First-principles data

aluminium antimonide
functional: PBE+D3
formation energy: -0.2 eV per atom
experiment: formation enthalpy = -12.034 kcal/mol (298 K)

Si₄C₃Ge (space group Cm, #8)
functional: optB88-vdW
DOS within ~0.2 eV of EF: 0.107 states/eV per atom

Hf₃ZrTiN₅ (space group Imm2, #44), (001)-plane biaxial strain: -0.75%
functional: GGA-PBE
DOS within ~0.2 eV of EF: 0.335 states/eV per atom
energy difference ΔE with respect to the unstrained lattice: 2.116 meV atom⁻¹
average in-plane stress (tensile positive): -3.996 GPa

ZrTiSeS₃O₂, nanosheet, both in-plane lattice constants changed by +1%
functional: LDA
reciprocal of the direction-averaged inverse hole effective mass: 0.304 m_0

Ge₂SnZrO₆ (space group Fm-3m, #225)
functional: r²SCAN
theoretical density: 5.607 g/cm³
mean nearest-neighbour (NN) spacing: 2.185 Å
lattice constant a: 8.115 Å
⟨d⟩ from the Ge site to its 12 NNs: 2.869 Å

TaSnS₂ (space group P6₃/mmc, #194)
functional: TPSS
remark: doubtful: it includes the strain energy of another functional's geometry
formation energy: -0.9 eV per atom

w-BN (space group P63mc), -1% biaxial strain in the (11-20) plane
functional: TPSS
calculated bandgap: 5.2 eV
experiment: unstrained BN (phase not stated): band gap = 6.4 eV (300 K, indirect)

hexagonal tungsten monocarbide (space group P-6m2, #187), +2.4% shear, axes [1-100] and [11-20]
functional: r²SCAN
remark: without LO-TO splitting
highest phonon wavenumber at q = 0 (without LO–TO splitting): 626 cm⁻¹

InGaSb₂ (space group P3m1, #156)
functional: MACE-MPA-0 (machine-learned potential)
remark: without LO-TO splitting
highest phonon wavenumber at q = 0 (without LO–TO splitting): 196 cm⁻¹

4H-carborundum, uniaxial strain ε = -0.8% along [0001]
functional: Tersoff (force field)
V/N: 10 Å³/atom
experiment: unstrained SiC (R3m): volume = 10.35 Å³/atom (diffraction)

In₂Ga₂As₃Sb (space group R3m, #160)
functional: r²SCAN
V/N: 27 Å³/atom

indium(II) sulfide, nanosheet, uniaxially strained by +2.4% along a shortest lattice vector
functional: PBE+D3(BJ)+SOC
conduction band minimum below the vacuum level: 4.4 eV

titanium(IV) oxide (space group P4₂/mnm, #136), same cell size and shape as GeO₂
functional: HSE06
calculated Eg^dir: 3.476 eV
experiment: unstrained TiO2 (rutile, P42/mnm): smallest direct gap = 3.2 eV

WSSe, nanosheet, both in-plane lattice constants changed by +0.75%
functional: GGA-PBE
energy difference ΔE with respect to the unstrained lattice: 1.728 meV atom⁻¹
average in-plane stress (tensile positive): 1.168 N/m

Sn3Si2GeO12 (space group P2), at 2.5 GPa
functional: GGA-PBE
V/N: 14 Å³/atom

PbAl₂SnO₆ (space group P-3m1, #164)
functional: SevenNet-l3i5 (machine-learned potential)
C44: 78.31 GPa

Cd₄SeTe₃ (space group Cm, #8), (100)-plane biaxial strain: +2.4%
functional: Stillinger-Weber (force field)
V/N: 33 Å³/atom

CsTlNb₂O₇ (space group P4/mmm, #123)
functional: GGA-PBE
DOS within ~0.4 eV of EF: 0.267 states/eV per atom

strontium zirconium trioxide (space group P4/mbm, #127)
functional: GGA-PBEsol
V/N: 14 Å³/atom
experiment: SrZrO3 (Pnma): volume = 13.79 Å³/atom (diffraction)

Ti₂Te₃ (space group P-31c, #163)
functional: PET-OMat-S (machine-learned potential)
V/N: 26 Å³/atom

tungsten silicide (space group P6/mmm, #191)
functional: GGA-PBEsol
remark: doubtful
avg. Fermi velocity vF: 7.482 10⁵ m/s

TaWMo2C4 (space group P-6m2), -1.5% uniaxial strain along [1-100]
functional: GGA-PBEsol
average Poisson strain: 0.620 %

B2 TiRu (space group Pm-3m, #221), (110)-plane biaxial strain: +1.6%
functional: GGA-PBEsol
lowest zone-center optical phonon frequency (negative if imaginary): 212.8 cm⁻¹

CsSnI₂Br (space group P4/mmm, #123), (001)-plane biaxial strain: +2.4%
functional: LDA
lattice constant a: 6.218 Å
lattice constant c: 5.613 Å
theoretical density: 4.479 g/cm³
mean nearest-neighbour (NN) spacing: 3.204 Å
d_min(Br–first shell): 2.806 Å
longest Br bond length in the first coordination shell: 2.806 Å